We ran r2SCAN on PbNaP₂Se₆ (space group Pc) and found that its ΔH_f is -0.42 eV per atom.
We ran r2SCAN+rVV10 on elpasolite cesium sodium lanthanum chloride and found that its ΔH_f is -2.53 eV per atom. When it is measured, the formation enthalpy is -2391 kJ/mol (ideal cryolite (elpasolite), cubic, single crystal, 298 K, solution calorimetry with thermochemical cycle).
When nickel plutonium chloride (NiPuCl₆) (space group R3̄) is calculated with r2SCAN+U, the ΔH_f is -1.63 eV per atom.
We ran r2SCAN+rVV10 on lead palladium bromide (PbPdBr₆) (space group R3̄) and found that its ΔH_f is -0.54 eV per atom.
We ran r2SCAN on cobalt dihydroxide (space group Fdd2) and found that its ΔH_f is -1.03 eV per atom. As measured, Co(OH)2 (P-3m1) has a formation enthalpy of -539.7 kJ/mol, or -1.119 eV/atom (298 K).
When Eu2TiO5 (space group P21/m) is calculated with r2SCAN, the ΔH_f is -3.29 eV per atom.
We ran HSE06 on BaSm2CoO5 (space group Immm) and found that its ΔH_f is -2.91 eV per atom.
When Ni3Ga3SnGe2 (space group P3m1) is calculated with r2SCAN, the ΔH_f is -0.24 eV per atom.
When dilithium cyanamide (space group I4/mmm) is calculated with r2SCAN+rVV10, the ΔH_f is -0.78 eV per atom.
When Tl2MnO4 (space group P-3m1) is calculated with r2SCAN+rVV10, the ΔH_f is -1.22 eV per atom.
When titanium vanadium fluoride (TiVF₆) (space group P2₁/c) is calculated with r2SCAN+U, the ΔH_f is -3.44 eV per atom.
We ran r2SCAN+rVV10 on silver gold indium selenide (Ag₃Au₂InSe₄) (space group P2₁) and found that its ΔH_f is -0.19 eV per atom.
We ran PBE on TaB (space group Fm-3m) and found that its ΔH_f is -0.67 eV per atom.
When Cs₃SbS₃ (space group R3c) is calculated with PBE, the ΔH_f is -0.99 eV per atom.
When Sr2MnGeO6 (space group Fm-3m) is calculated with r2SCAN, the ΔH_f is -2.51 eV per atom.
When Ac5SbSe4 (space group C2/m) is calculated with r2SCAN+rVV10, the ΔH_f is -2.04 eV per atom.
We ran r2SCAN+rVV10 on BaSi₃P₂S₄ (space group P2₁) and found that its ΔH_f is -0.92 eV per atom.
We ran r2SCAN on intermetallic ZrPtSn (space group P6̄2m) and found that its ΔH_f is -0.89 eV per atom.
When AgSbP₂Se₆ (space group P3̄1c) is calculated with r2SCAN, the ΔH_f is -0.20 eV per atom.
When Sr₂BC₃N₃ (space group Cm) is calculated with r2SCAN+rVV10, the ΔH_f is -0.44 eV per atom.
When Lu2IrPt (space group Fm-3m) is calculated with PBE, the ΔH_f is -1.05 eV per atom.
When gadolinium yttrium phosphide (Gd₂Y₃P₄) (space group R3̄m) is calculated with r2SCAN, the ΔH_f is -1.62 eV per atom.
When SrP2O6 (space group Fdd2) is calculated with r2SCAN, the ΔH_f is -2.71 eV per atom. When SrP2O6 (phase not stated) is measured, the formation enthalpy is -587.5 kcal/mol (derived from vapour pressure data, Knudsen effusion).
When lanthanum aluminum silicide (LaAlSi₂) (space group P3̄m1) is calculated with PBE, the ΔH_f is -0.52 eV per atom.
When MgB₂N₂ (space group R3̄m) is calculated with r2SCAN, the ΔH_f is -0.69 eV per atom.
We ran r2SCAN on cesium magnesium fluoride (Cs₄Mg₃F₁₀) (space group I4/mmm) and found that its ΔH_f is -3.41 eV per atom.
When europium yttrium aluminum oxide (EuYAl₂O₆) (space group Pmc2₁) is calculated with r2SCAN, the ΔH_f is -3.46 eV per atom.
We ran r2SCAN+U on MnFeO₄H₂ (space group Fdd2) and found that its ΔH_f is -1.56 eV per atom.
We ran PBE on potassium zirconium sulfide (K₂ZrS₃) (space group Cmc2₁) and found that its ΔH_f is -1.51 eV per atom.
We ran r2SCAN on sodium calcium germanide (NaCa₄Ge₃) (space group I4/mcm) and found that its ΔH_f is -0.61 eV per atom.
We ran r2SCAN on BaFeO2F (space group Pma2) and found that its ΔH_f is -2.67 eV per atom.
When intermetallic Y₂Mn₅Co₁₂ (space group R3̄m) is calculated with r2SCAN, the ΔH_f is -0.05 eV per atom.